formula & space group & system & method & remark & result & measured \\
\hline
Mg2Pt2Ga & C2/m & - & SG4 & - & average volume per atom 17.1 Å³ per atom & - \\
Cu5As & Cmmm, No. 65 & in the unit cell of Fe5As & r2SCAN & doubtful: it relaxed to a cell whose proportions differ from the given one's by over 8% & min. optical phonon freq. at Γ (imag. as negative) 13.05 cm⁻¹ & - \\
Ag2Al5 & C2/m, No. 12 & - & PBEsol & - & average volume per atom 16.4 Å³ per atom & - \\
Y2Ir2Li & Immm, No. 71 & - & PET-OMat-S (machine-learned potential) & - & E_f -0.68 eV atom⁻¹ & - \\
HfZrSe2Te2 & P-3m1, No. 164 & +1% biaxial strain in (0001), no Poisson relaxation & r²SCAN+D3(BJ) & - & min. optical phonon freq. at Γ (imag. as negative) 20.50 cm⁻¹ & - \\
La2HfZrGe2 & Immm, No. 71 & - & PET-OMat-S (machine-learned potential) & - & Voigt–Reuss–Hill shear modulus 21.62 GPa; E_Hill 58.00 GPa; Poisson's ratio (Hill) 0.341; longitudinal sound velocity vl (polycrystalline) 3.451 km/s; vt (polycrystal) 1.694 km/s; Debye temperature from elastic constants 192.5 K & - \\
Rb2LiMoF6 & Fm-3m & on the lattice of K2LiMoF6 & r2SCAN & without LO-TO splitting & highest Γ-point phonon frequency 549 cm⁻¹ & - \\
CsKRb2Mg4P4 & I4mm, No. 107 & +2% biaxial strain in (100), no Poisson relaxation & r2SCAN & - & min. optical phonon freq. at Γ (imag. as negative) 58.58 cm⁻¹; mean high-frequency relative permittivity 5.519; long-wavelength refractive index n∞ averaged over polarisation directions 2.349 & - \\
Li3Sb & Pm-3n & - & vdW-DF2 & - & average volume per atom 18.8 Å³ per atom & Li3Sb (Fm-3m): volume = 17.75 Å³/atom (diffraction) \\
LaPdInGa2 & I-4m2, No. 119 & - & LDA & - & average DOS within approximately ±0.2 eV of the Fermi level 0.424 states/eV per atom & - \\
Ta4AlGe & I422, No. 97 & - & vdW-DF2 & - & min. optical phonon freq. at Γ (imag. as negative) 84.95 cm⁻¹ & - \\
MgZrIrAl & F-43m, No. 216 & - & SG4 & without LO-TO splitting & highest Γ-point phonon frequency 340 cm⁻¹ & - \\
hexagonal diamond Sn & - & -0.5% equibiaxial strain in (0001) & r2SCAN & - & min. optical phonon freq. at Γ (imag. as negative) 29.55 cm⁻¹ & - \\
MgZn2WO6 & R3, No. 146 & - & PBEsol & - & Debye temperature from elastic constants 494.9 K & - \\
Ca2SrBr6 & P-62m, No. 189 & - & HSE06 & - & min. optical phonon freq. at Γ (imag. as negative) -82.73 cm⁻¹ & - \\
CdHg2SSe2 & Cmc21, No. 36 & - & PBEsol & without LO-TO splitting & highest Γ-point phonon frequency 271 cm⁻¹ & - \\